Calculated properties

formula	space group	case	theory	remark	result	measured
rhombohedral SrBi2SnO6	R32	-	DFT (PBEsol)	-	calculated minimum vertical band gap 0.618 eV	-
Co3NiSi8	I4/mmm	-	SCAN	-	average volume per atom 12.5 Å³/atom	-
orthorhombic NaLaZr2O6	Pmma	(010) biaxial strain, ε = +3.6%	r2SCAN meta-GGA	-	maximum first-shell O–neighbour separation r_max 2.447 Å; lattice strain perpendicular to the (010) planes -2.037 %	-
cubic YLuO3	Pm-3m	-	TPSS	-	average volume per atom 14.2 Å³/atom	-
wurtzite SiC	-	initially wurtzite	DFT (PBEsol)	-	total-energy difference E − E_P3m1 2.08 meV/atom	-
Sn2Si6C7Ge	P3m1	+2.4% biaxial strain in the (0001) plane	PET-MAD-S 1.6 (machine-learned potential)	-	average volume per atom 13.3 Å³/atom	-
tetragonal HfZr2TiSe8	P-4m2	-	r2SCAN meta-GGA	-	directionally averaged hole effective mass (harmonic mean) 0.272 m_0	-
hexagonal NaLi2CuS2	P-6m2	-	PET-OMat-S (machine-learned potential)	without LO-TO splitting	maximum zone-center phonon frequency (no LO-TO splitting) 405 1/cm	-
Mg2HgZnS4	P4mm	-	PET-OMAD-S (machine-learned potential)	doubtful: it relaxed to a cell whose proportions differ from the given one's by over 8%	average volume per atom 18.5 Å³/atom	-
tetragonal Al4P2AsSb	P-42m	-3.6% uniaxial strain parallel to [110]	B3PW91	-	calculated minimum vertical band gap 1.366 eV	-
rhombohedral GaB4N3As2	R3m	-	DFT (PBEsol)	-	formation energy from the elements -0.12 eV/atom	-
orthorhombic Ba2La2V4O11	Cmmm	-	r2SCAN meta-GGA	-	largest local spin magnetic moment μ_spin 1.810 μB	-
orthorhombic InAlAsP	Pmm2	-2% uniaxial strain parallel to [100]	PBE0@PBE	-	calculated minimum vertical band gap 2.161 eV	-
orthorhombic TiSi2O6	C222	at a pressure of 2 GPa	CHGNet 0.3.0 (machine-learned potential)	-	average volume per atom 15.7 Å³/atom	-
tetragonal MnFeCo3Pd3	P4mm	-	DFT (PBEsol)	-	density ρ 10.08 g/cm^3; mean nearest-neighbour (NN) spacing 2.506 Å; cell parameter a 3.731 Å; c 7.180 Å; Pd-site bond length averaged over the 12 nearest neighbours 2.662 Å	-
hexagonal Ti6AlSiC4	P-6m2	(0001) biaxial strain, ε = +3%	DFT (PBE)	-	average volume per atom 13.0 Å³/atom	-
GeS	-	2D form	DFT (PBEsol)	-	directionally averaged hole effective mass (harmonic mean) 0.175 m_0; in-plane ⟨Y2D⟩ 38.19 N/m	-
rhombohedral ordered NiGe0.25Si0.75	R3	(0001) biaxial strain, ε = -2.4%	r2SCAN meta-GGA	-	lattice strain perpendicular to the (0001) planes 2.661 %	-
hexagonal ordered Ti0.5Hf0.5C	P6_3mc	-	PET-MAD-S 1.6 (machine-learned potential)	-	average volume per atom 13.0 Å³/atom	-
orthorhombic HfGeTe4	Cmc2_1	-	DFT-LDA	doubtful: the gap is so narrow that the bands may be crossed or inverted	calculated bandgap 0.04 eV	optical gap = 0.6 eV (assuming an indirect gap, at room temperature, from a Tauc plot of absorption)
rhombohedral Zn4SnSe5	R-3m	-	DFT (PBE)	-	DOS near EF (about ±0.2 eV) 0.123 states/eV per atom	-
willemite-II Si3N4	-	-	PET-MAD-S 1.6 (machine-learned potential)	-	bulk modulus B 259 GPa	Si3N4 (β, P63/m): bulk modulus = 220 GPa (ceramic, isotropic polycrystal)
monoclinic ordered Hf0.75Zr0.25S2	P2/m	using the Hf3TiS8 cell parameters	PBE+D3(BJ)	-	calculated minimum vertical band gap 0.590 eV	-
cubic LiCaZn2	F-43m	-	DFT (PBEsol)	-	density ρ 4.024 g/cm^3; mean nearest-neighbour (NN) spacing 2.878 Å; cell parameter a 6.645 Å; Zn-site bond length averaged over the 8 nearest neighbours 2.878 Å	-